Simulation summary

Heusler LiPd2Ge [Fm-3m] (-3% uniaxial strain along [001]) was studied in DFT (PBE) (remark: doubtful), where its energy relative to the unstrained cell equals 0.105 meV/atom. Experimentally, ZnO (P63mc) has a highest zone-centre phonon of 552 cm⁻¹ (the silent B1 mode, at 10 K, by inelastic neutron scattering, on a single crystal). wurtzite ZnO [P63mc] (at 12 GPa) was studied in DFT (PBEsol) (remark: without LO-TO splitting), where its top optical phonon equals 589 cm-1. NiAs-type SnCu (+2% uniaxial strain along [0001]) was studied in DFT (PBEsol), where its density of states within about 0.2 eV of the Fermi level equals 0.334 states/eV per atom, its mean Fermi velocity equals 11.46 10⁵ m/s, its Drude plasma energy (mean over directions) equals 8.185 eV, its Drude plasma energy (in the basal plane) equals 8.497 eV, its Drude plasma energy (along c) equals 7.524 eV and its resistivity times mean free path, ρλ (mean over directions) equals 8.969 10⁻¹⁶ Ω m². As measured, SrF2 (Fm-3m) at ambient pressure has a volume of 16.26 Å³/atom (diffraction). Within MS2, cubic SrF2 [No. 225] (at 6 GPa) is found to have a volume of 15.2 Å³/atom. Within PET-OMAD-S (machine-learned potential), B2 ZrOs is found to have a bulk modulus of 206 GPa. KTiS2 [P-3m1] was studied in DFT (PBEsol), where its volume equals 19.9 Å³/atom. In experiments on unstrained MgB2 (P6/mmm), the resistivity is 9.6 μΩ cm (polycrystal, 300 K). Within DFT (PBEsol), AlB2-type MgB2 (-1.6% biaxial strain in the (11-20) plane) is found to have a phonon-limited resistivity at 300 K of 5.1 μΩ cm. Within RPBE, Nb2VB6 [No. 166] (remark: doubtful: it includes the strain energy of another functional's geometry) is found to have an energy of mixing from NbB2 and VB2 in the P6/mmm structure of 24.21 meV/atom. cubic antiperovskite Ca3NSb was studied in revPBE+D3(BJ), where its mean electron mass equals 0.15 m_e. Si2CSn [No. 42] was studied in rev-vdW-DF2, where its shear modulus (Hill average) equals 55.73 GPa, its Young's modulus (Hill average) equals 138.6 GPa, its Poisson's ratio (Hill average) equals 0.243, its longitudinal speed of sound in a polycrystal equals 6.367 km/s, its transverse speed of sound in a polycrystal equals 3.709 km/s and its elastic Debye temperature equals 457.8 K. ZnSiN2 [No. 156] (+2% biaxial strain in the (10-10) plane) was studied in DFT (PBEsol), where its bulk modulus equals 157 GPa. Within DFT (PBEsol), Ir2CS [P63/mmc] is found to have a density of 14.10 g/cm³, a mean distance to the nearest neighbour of 2.256 Å, a lattice constant a of 3.352 Å, a lattice constant c of 10.37 Å and a mean distance from the Ir site to its 3 nearest neighbours of 2.167 Å.